tetragonal ZrSnSi₂O₈ (I4̄m2, #119)
functional: PBE
atomic volume: 11.1 Å³ per atom

CdZnO2 (P3m1)
functional: LDA
atomic volume: 13.5 Å³ per atom

CsCl-type LiHg (Pm3̄m, #221)
functional: LDA
atomic volume: 16.5 Å³ per atom
measured: volume 17.76 Å³/atom (diffraction)

Al6C3SeS2 (P31m)
functional: SevenNet-l3i5 (machine-learned potential)
atomic volume: 16.4 Å³ per atom

tetragonal TaNb₂B₂ (P4/mbm, #127)
functional: PBE
atomic volume: 12.7 Å³ per atom

rhombohedral BaAlBTiO₆ (R3, #146)
functional: MACE-MPA-0 (machine-learned potential)
atomic volume: 13.5 Å³ per atom

triclinic La₂Pt₃AuSn₃Si (P1, #1)
functional: PBEsol
atomic volume: 21.8 Å³ per atom

tetragonal IrO₂ (P4₂/mnm, #136)
functional: PBE
atomic volume: 10.8 Å³ per atom
measured: volume 10.68 Å³/atom (diffraction)

monoclinic W₂Co₃Mo₃ (C2, #5)
functional: PBEsol
atomic volume: 13.5 Å³ per atom

rock-salt LaS (Fm-3m)
functional: PET-OMat-S (machine-learned potential)
atomic volume: 25.4 Å³ per atom
measured: volume 25.08 Å³/atom (diffraction)

monoclinic AlGa₃N₂P₂ (Pm, #6)
functional: PBEsol
atomic volume: 15.0 Å³ per atom

monoclinic InGa₂AlSb₂As₂ (Cm, #8)
functional: r2SCAN
atomic volume: 27.2 Å³ per atom

rhombohedral AsPI₆ (R3, #146)
functional: LDA
atomic volume: 33.2 Å³ per atom

Ag2CuSn (Pmn21)
functional: MACE-MPA-0 (machine-learned potential)
atomic volume: 17.8 Å³ per atom

monoclinic NaO₃Cl (P2₁/m, #11)
functional: PBEsol
atomic volume: 13.9 Å³ per atom
measured: NaO3Cl (P21/c): volume 14.67 Å³/atom (diffraction)

2H-BaCoO3 (P63/mmc)
functional: PBEsol
atomic volume: 12.9 Å³ per atom
measured: BaCoO3 (P-6m2): volume 13.11 Å³/atom (diffraction)

monoclinic Mg₂Zn₃CdO₆ (Cm, #8)
functional: SevenNet-l3i5 (machine-learned potential)
atomic volume: 13.1 Å³ per atom

CsCl-type CsBr (Pm3̄m, #221)
functional: PBE
atomic volume: 43.0 Å³ per atom

monoclinic HfZr₅C₂N₄ (Pm, #6)
functional: PBEsol
atomic volume: 12.1 Å³ per atom

cubic Zr₃SiO₈ (P4̄3m, #215)
functional: r2SCAN
atomic volume: 10.6 Å³ per atom

β-Si₃N₄
functional: LDA
atomic volume: 10.3 Å³ per atom
measured: volume 10.40 Å³/atom (295 K, diffraction)

monoclinic AgSe (C2/c, #15)
functional: PBEsol
remark: doubtful: it relaxed to a cell whose proportions differ from the given one's by over 8%
atomic volume: 20.4 Å³ per atom

alpha-SnS (Pnma, #62)
functional: PET-OMAD-S (machine-learned potential)
atomic volume: 23.2 Å³ per atom
measured: volume 24.31 Å³/atom (diffraction)

tetragonal Mn₂Sb (P4/nmm, #129)
functional: SevenNet-l3i5 (machine-learned potential)
remark: not the ground state
atomic volume: 16.6 Å³ per atom

FeNiB2 (Pmn21)
functional: PET-OMat-S (machine-learned potential)
atomic volume: 7.9 Å³ per atom

hexagonal NiFe (P6̄m2, #187)
functional: MEAM (force field)
atomic volume: 11.5 Å³ per atom
measured: NiFe (P4/mmm): volume 11.49 Å³/atom (diffraction)

InAlPSb (R3m)
functional: PBE
atomic volume: 28.2 Å³ per atom

tetragonal Na₂Li₄CdCl₈ (I4/mmm, #139)
functional: PBEsol+D3(BJ)
atomic volume: 19.0 Å³ per atom

rhombohedral AgBiO₂ (R3̄m, #166)
functional: PBE
atomic volume: 19.0 Å³ per atom

monoclinic NbWS₄ (Pm, #6)
functional: PBE+D3(BJ)
atomic volume: 17.8 Å³ per atom

monoclinic YNbO₄ (P2/c, #13)
functional: PBEsol
atomic volume: 12.0 Å³ per atom
measured: YNbO4 (C2/c): volume 12.36 Å³/atom (diffraction)

tetragonal RuIn₃ (P4₂/mnm, #136)
functional: PET-OMAD-S (machine-learned potential)
atomic volume: 22.0 Å³ per atom